{"formula": "wurtzite InN", "case": "(101̄0) surface, thickness t = 6.2 Å", "xc": "PET-OMat-S+D3(BJ) (machine-learned potential)", "surface energy [J/m²]": 1.42}
{"formula": "ordered GeS₀.₂Te₀.₈", "sg": "No. 8", "case": "(010) surface, thickness t = 4.1 Å", "xc": "LDA", "electron affinity [eV]": 4.16}
{"formula": "ordered In₀.₅Ga₀.₅Se", "case": "neutral Ga monovacancy (V_Ga) in a sheet, supercell of 32 atoms", "xc": "TPSS", "net spin moment of the cell [μB]": 1, "largest spin moment on one atom [μB]": 0.041}
{"formula": "PtSeTe", "sg": "No. 8", "case": "substitutional Sb on the Te site (Sb_Te) (site 1 of 3), 1/9 substitution", "xc": "PBEsol", "substitution energy [eV]": -0.02}
{"formula": "Pb₂SnSe₂Te", "sg": "No. 139", "case": "(110) surface, thickness t = 9.2 Å", "xc": "r2SCAN", "remark": "doubtful: it includes the strain energy of another functional's geometry", "surface energy [J/m²]": 0.26}
{"formula": "ordered GaTe₀.₅Se₀.₅", "sg": "No. 156", "case": "2D sheet, 1 ML", "xc": "PET-OMat-S+D3(BJ) (machine-learned potential)", "cleavage energy [J/m²]": 0.31}
{"formula": "RbO", "sg": "No. 71", "case": "(100) surface, thickness t = 10.4 Å", "xc": "PBEsol", "surface energy [J/m²]": 0.43}
{"formula": "Ge3N4", "case": "(0001) film, about 8 Å thick", "xc": "PBE", "electron affinity [eV]": 5.23}
{"formula": "zincblende BP", "sg": "No. 216", "lab value": "band gap = 2.0 eV (zinc blende)", "xc": "GW (G₀W₀@PBEsol)", "calculated band gap [eV]": 1.81}
{"formula": "Cs₃BrI₂", "sg": "No. 65", "case": "(100) surface, thickness t = 9.4 Å", "xc": "PBEsol", "mean distance to the nearest neighbour [Å]": 3.762, "distance between the film's outermost nuclei [Å]": 6.366, "shortest distance between two atoms [Å]": 3.704}
{"formula": "rocksalt NaBr", "sg": "No. 225", "case": "(110) surface, thickness t = 10.5 Å", "lab value": "NaBr (Fm-3m): electron affinity = 0.4 eV (experimental parameter quoted from the review by Poole et al.)", "xc": "r2SCAN", "electron affinity [eV]": 1.80}
{"formula": "In3Ga2AsSb4", "sg": "R3m", "case": "Pb substituting for In (site 1 of 3), 11.1% Pb", "xc": "PBEsol", "density of states within about 0.4 eV of the Fermi level [states/eV per atom]": 0.138}
{"formula": "Heusler TiCo2Sn", "sg": "Fm-3m", "case": "(110) surface, 4.2 Å film", "xc": "LDA", "density of states within about 0.2 eV of the Fermi level [states/eV per atom]": 1.044, "largest spin moment on one atom [μB]": 0.000}
{"formula": "Nb2AsP", "sg": "Imm2", "xc": "WC", "remark": "doubtful: it includes the strain energy of another functional's geometry", "energy of formation [eV per atom]": -0.90}
{"formula": "HPbOCl", "sg": "C2/m", "case": "sheet, 2 layers", "xc": "LDA", "electron affinity [eV]": 3.42}
{"formula": "4H-NbSe₂", "sg": "No. 187", "xc": "PBE+D3(BJ)", "remark": "doubtful", "density of states within about 0.4 eV of the Fermi level [states/eV per atom]": 0.705}